Simulation summary

| formula | space group | system | experiment | method | remark | result |
|---|---|---|---|---|---|---|
| Ti2HfCN2 | I4/mmm | (110) surface, 8.9 Å film | - | r2SCAN | - | near-Fermi-level density of states (DOS, window half-width ≈ 0.2 eV) 0.297 states/eV per atom |
| Si | - | (111) slab, 12.6 Å thick hydrogen-passivated film | - | PW91 | - | electron affinity (EA) 3.83 eV |
| ordered Sn0.2Ge0.8 | No. 12 | (100) slab, 12.1 Å thick hydrogen-passivated film | - | r2SCAN | - | electron affinity (EA) 3.99 eV |
| TiS (titanium sulfide) | No. 187 | - | TiS (P63/mmc): formation enthalpy -63.4 kcal/mol (298 K) | PBE | doubtful: it includes the strain energy of another functional's geometry | enthalpy of formation -1.47 eV/atom |
| In2Ga3P2Sb3 | Imm2 | - | - | PBEsol | - | enthalpy of mixing ΔH_mix from the Imm2 end members In5P2Sb3 and Ga5P2Sb3 -6.216 meV atom⁻¹ |
| MgZn3O4 | Amm2 | (010) surface, 11.7 Å film | - | AM05 | - | electron affinity (EA) 5.18 eV |
| SnPb2Mg3Se6 (tin lead magnesium selenide) | No. 12 | - | - | PBE0 | - | calculated E_gap 1.81 eV |
| Zn5S4Te | I-4m2 | - | - | Stillinger-Weber (force field) | - | lowest q = 0 optical phonon frequency ν_opt (minus sign if imaginary) 52.02 cm^-1 |
| IrO2 (iridium oxide) | No. 136 | (100) slab, 6.8 Å thick film | - | r2SCAN+rVV10 | - | surface energy σ 2.69 J/m^2 |
| chalcopyrite ZnGeAs2 | I-42d | neutral Zn vacancy, 32-atom cell | - | PBE | - | average outward displacement of the defect's nearest neighbors -0.245 Å; max. displacement of host atoms 0.256 Å |
| CsAuI2Cl | No. 139 | - | - | PBE | - | calculated E_gap 0.68 eV |
| MnCoSn2O6 (manganese cobalt tin oxide) | No. 146 | - | - | PBE | not the ground state | enthalpy of formation -1.34 eV/atom |
| Pd2Al3 | C2/m | neutral Al vacancy (11-fold site), under -1.5% of biaxial strain in the (11-20) plane, 30-atom cell | - | PBEsol | - | near-Fermi-level density of states (DOS, window half-width ≈ 0.4 eV) 0.296 states/eV per atom |
| SnGeSTe | Cm | - | - | PBE | - | enthalpy of formation -0.23 eV/atom |
| BiSb3Te6 | Cm | - | BiSb3Te6 (alloy, R-3m): band gap 0.17 eV (FTIR absorption edge) | r2SCAN+D4 | doubtful: the gap is so narrow that the bands may be crossed or inverted | calculated E_gap 0.13 eV |
| NbVCO | R3m | (11-20) surface, 9.1 Å film | - | PBEsol | - | near-Fermi-level density of states (DOS, window half-width ≈ 0.2 eV) 0.625 states/eV per atom |
| HfZrS2Te2 | - | Cl substituting for S (next to 2 Hf and 1 Zr) in a sheet, 1 in 12 | - | PBE | doubtful | E_vac − EF 4.60 eV |
| Mg2ZnO3 (magnesium zinc oxide) | No. 11 | neutral zinc vacancy, supercell of 24 atoms | - | r2SCAN | - | average outward displacement of the defect's nearest neighbors 0.095 Å; max. displacement of host atoms 0.127 Å |
| δ-AuSn | P63/mmc | (10-10) surface, 7.5 Å film | - | PBEsol | - | surface energy σ 0.72 J/m^2 |
| ZrTiPt2Si2 (zirconium titanium platinum silicide) | No. 31 | tin on the silicon site (next to 4 Pt, 3 Ti and 2 Zr), 1 out of 8 | - | r2SCAN | - | calculated HOMO-LUMO gap 0.000 eV |
| hexagonal Na3P | P63/mmc | - | volume 23.32 Å³/atom (165 K, diffraction) | PBE | - | volume per atom 23.6 Å³/atom |
| HfGeO4 | P2/c | (001) surface, 4.9 Å film | - | WC | doubtful: it includes the strain energy of another functional's geometry | surface energy σ 1.27 J/m^2 |
| Si2CGe | No. 160 | (11-20) slab, 8.3 Å thick film | - | PBE | doubtful: it includes the strain energy of another functional's geometry | surface energy σ 0.35 J/m^2 |
| W3Se4S2 | - | two-dimensional crystal | - | LDA | - | ionization potential 5.51 eV |